crystal, space group, system, observed, functional, remark, result
CdAsP, No. 5, at 2 GPa, -, SCAN+rVV10, -, average volume per atom 20 Å³ per atom
InBiS₃, No. 36, -, -, PET-OMAD-S+D3(BJ) (machine-learned potential), -, average volume per atom 25 Å³ per atom
FeCu, P4/mmm, -, "Fe0.5Cu0.5 (alloy, Fm-3m): ordered moment = 2.35 μB (for Fe, low-temperature saturation magnetization)", TPSS, -, average DOS within approximately ±0.2 eV of the Fermi level 0.826 states/eV per atom; mean carrier speed at the Fermi energy 3.880 10⁵ m/s; spin polarisation near the Fermi level -62.84 %; maximum spin magnetic moment on a single atom 2.711 μ_B
Bi₄CoFe₄, No. 87, -, -, DFT-r2SCAN, -, enthalpy of formation 0.2 eV/atom
NbTaBa₄O₉, No. 158, -, -, MACE-MPA-0 (machine-learned potential), -, G_VRH 21.86 GPa; isotropic Young's modulus in the Voigt–Reuss–Hill (VRH) scheme 59.03 GPa; elastic stiffness c11 138.8 GPa; elastic stiffness c12 85.73 GPa; elastic stiffness c13 26.58 GPa; elastic stiffness c33 82.31 GPa
KAlO2, Pbca, +1.6% biaxial strain in the (001) plane, -, DFT-r2SCAN, -, static k value 8
Al₂Co₂Ir₂FeHf, No. 115, -, -, RPA@PBEsol, doubtful: it includes the strain energy of another functional's geometry, enthalpy of formation -0.6 eV/atom
TiFePd2, I4/mmm, -, -, DFT-HSE06, -, average DOS within approximately ±0.2 eV of the Fermi level 0.435 states/eV per atom; spin polarisation near the Fermi level -20.36 %; maximum spin magnetic moment on a single atom 3.423 μ_B